Calculated properties

Formula, Symmetry, System, experiment, Functional, Remark, Result
WNiSi, Amm2, "Au substituting for Ni (next to 6 Si), 8.33% Au", -, PBEsol, -, a 7.631 Å; lattice parameter b 4.824 Å; lattice parameter c 8.105 Å; average distance from the dopant site to its 6 nearest neighbors 2.474 Å; ΔV/V (per-atom volumes) 2.036 %
NbPS(0 0 1) slab, "Immm, No. 71", film 12.0 angstroms in thickness, -, PET-OMAD-S (machine-learned potential), -, surface energy σ 1.42 J/m2
TlGaSeS, Fmmm, -, -, PBEsol, -, mass per unit volume 6.625 g/cm^3; nearest-neighbor distance averaged over all atoms 2.550 Å; a 6.289 Å; lattice parameter b 10.94 Å; lattice parameter c 11.22 Å
RuO2, P42/mnm, "(001) surface, 6.2 Å film", -, PBEsol, -, mean density of states in a window of roughly ±0.2 eV centred on E_F 0.574 states/eV per atom
germanium telluride (GeTe), -, "film with its surfaces parallel to the (11-20) planes, around 8 angstroms thick, outermost germanium swapped out for lead", -, LDA, -, theoretical minimum direct energy gap 0.542 eV
AuGe2(3 1 1) slab, "Fm-3m, No. 225", film 7.5 angstroms in thickness, -, PBEsol, -, nearest-neighbor distance averaged over all atoms 2.592 Å; distance between the top and bottom atomic planes of the slab 6.054 Å; shortest interatomic distance d_min 2.492 Å
tin monoxide (SnO), "Pmn2_1, No. 31", "2D slab, number of layers: 3", "SnO (P4/nmm): electron affinity = 3.8 eV (printed film about 4 nm thick, UPS)", PBE0@PBE, -, EA 2.72 eV
niobium monoxide (NbO), "Pm-3m, No. 221", "N on the O site (N_O), site fraction 1/12", -, PBEsol, -, a 4.193 Å; average distance from the dopant site to its 4 nearest neighbors 2.057 Å; ΔV/V (per-atom volumes) 0.124 %
rock-salt silver chloride(0 0 1) slab, -, film 13.6 angstroms in thickness, -, TPSS, doubtful: it includes the strain energy of another functional's geometry, surface energy σ 0.10 J/m2
RbSbF6, R-3, "(11-20) surface, 7.7 Å film", -, LDA, -, EA 4.84 eV
1T-PtSe2, P-3m1, "Nb substituting for Pt, under +1.5% of biaxial strain in the (0001) plane, 1 in 9", -, rev-vdW-DF2, -, a 3.830 Å; lattice parameter c 5.028 Å; average distance from the dopant site to its 6 nearest neighbors 2.635 Å; ΔV/V (per-atom volumes) 2.711 %
matlockite (PbFCl), -, "(1 0 0) surface plane, film 6.0 angstroms in thickness", "bulk PbFCl (P4/nmm): optical gap = 4.59 eV (single crystal, transmission edge)", LDA, -, theoretical band-gap energy 3.09 eV
CoNi4Al5, "P4/m, No. 83", -, -, EAM (force field), without LO-TO splitting, ω_max(Γ) 380 cm^-1
gold (Au), "I4/mmm, No. 139", "substitutional Mn atom (Mn_Au), biaxial ε_∥ = +1.6% on (001), doping level 1/27", -, PBE, "doubtful: the k-mesh, or the interpolation on it, may be too coarse", mean density of states in a window of roughly ±0.4 eV centred on E_F 0.548 states/eV per atom
InGa3Al4O12, R3, -, -, MACE-MPA-0 (machine-learned potential), -, modulus of rigidity (Hill average) 105.5 GPa; Hill-averaged Young's modulus 270.1 GPa; highest Γ-point phonon frequency of the simulation cell 708.9 cm^-1
ordered In0.5Al0.5As0.25P0.5Sb0.25, "Pm, No. 6", -, -, PBEsol, -, mean atomic volume 25.5 Å³ per atom